First-principles data

crystal; space group; case; method; V/N [A^3/atom]; observed
hexagonal VTaNb2N4; No. 187; ordered P-6m2 structure with 9% unlike-atom pairs; PET-OMat-S (machine-learned potential); 10.5; -
cubic titanium hydride; -; uniaxially strained by -2.4% along [111]; DFT-PBEsol; 7.0; unstrained TiH2 (Fm-3m): volume = 7.25 Å³/atom (diffraction)